Calculations on tetragonal barium scandium niobium oxide (Ba₂ScNbO₆) (P4/mmm) with r2SCAN yield a cell volume per atom of 14.1 A^3/atom. Calculations on tetragonal hafnium molybdenum niobium nitride (Hf₂MoNb₂N₅) (I4mm) (in the Hf₂ZrNb₂N₅ lattice) with PBE yield an electronic DOS in a window of about ±0.2 eV centered on the Fermi energy of 0.429 states/eV per atom. Calculations on Mn2SeTe (P3m1) with MACE-MPA-0 (machine-learned potential) (remark: not the ground state) yield a K0 of 39 GPa. With PBEsol, we obtain for InScO3 (C2/m) (remark: without LO-TO splitting) a top zone-centre optical mode of 649 cm-1. With r2SCAN, we obtain for a nanosheet of BiSbSeTe₂ (uniaxial Δa/a0 = +3% at fixed transverse dimensions, with a the shortest lattice vector) an ionization energy of 5.39 eV. With PBE+U, we obtain for Na3Fe3TeO8 (C2/m) a magnetization M of 0.87 μB per atom. With PBE+D3(BJ), we obtain for trigonal Te (+1.6% uniaxial deformation along [112̄0], cell otherwise fixed) a lowest q = 0 optical phonon frequency ν_opt (minus sign if imaginary) of 80.16 cm-1. With B3LYP, we obtain for low-cristobalite GaPO₄ (+0.8% uniaxial deformation along [010]) a calculated band gap of 6.74 eV. Measurements on unstrained GaPO4 (P3121) find a band gap of 7.1 eV. With SevenNet-0 (machine-learned potential), we obtain for Li4In2GaAs (R-3m) (-0.8% uniaxial strain along [11-20]) (remark: doubtful: it relaxed to a cell whose proportions differ from the given one's by over 8%) a cell volume per atom of 18.6 A^3/atom. Calculations on Ge3Sb4 (P63/m) with PET-OMAD-S (machine-learned potential) yield a cell volume per atom of 32.3 A^3/atom. With PBEsol, we obtain for ScCu3In2O6 (C2/m) (+1% uniaxial strain along [010]) an energy difference ΔE with respect to the unstrained lattice of 0.515 meV/atom and a uniaxial stress (+ tensile, − compressive) of 1.402 GPa. Calculations on cubic MnGa₄ intermetallic (Im3̄m) with rVV10 yield a magnetization M of 0.00 μB per atom. Calculations on orthorhombic cesium tantalum niobium oxide (Cs₂TaNbO₆) (Pmm2) with r2SCAN (remark: doubtful) yield an electron effective mass of 0.55 m0. With PBE, we obtain for tetragonal perovskite SrZrO₃ (-0.8% uniaxial deformation along [001]) an energy difference ΔE with respect to the unstrained lattice of 0.881 meV/atom and a uniaxial stress (+ tensile, − compressive) of -2.358 GPa. With LDA, we obtain for tetragonal scandium gallium nitride (ScGaN₂) (P4/mmm) an enthalpy of formation of -1.24 eV per atom. With MACE-MPA-0+D3(BJ) (machine-learned potential), we obtain for monoclinic magnesium cadmium zinc selenide (MgCd₂ZnSe₄) (Cm) a cell volume per atom of 26.6 A^3/atom.